Ga2Al5Sb7 in R3m, substitutional Pb on the Al site (site 3 of 5), doped with 6.67% lead / N12 / calculated largest spacing between adjacent energy levels near the Fermi level 0.223 eV / calculated energy separation between the highest filled and lowest empty states 0.000 eV
YSc2InN4 in C2/m / HSE06 / calculated largest spacing between adjacent energy levels near the Fermi level 1.814 eV / calculated energy separation between the highest filled and lowest empty states 1.814 eV
M-YNbO4, substitutional Sr on the Y site, site fraction 1/8 / HSE06 (remark: doubtful: the k-mesh, or the interpolation on it, may be too coarse) / calculated largest spacing between adjacent energy levels near the Fermi level 5.184 eV; vs expt.: undoped YNbO4 (monoclinic fergusonite, C2/c): band gap 4.55 eV (powder, UV-vis diffuse reflectance)
Mg3BN3 in P4/mmm, neutral B interstitial, 56-atom cell / r2SCAN+rVV10 / calculated largest spacing between adjacent energy levels near the Fermi level 0.631 eV / calculated energy separation between the highest filled and lowest empty states 0.577 eV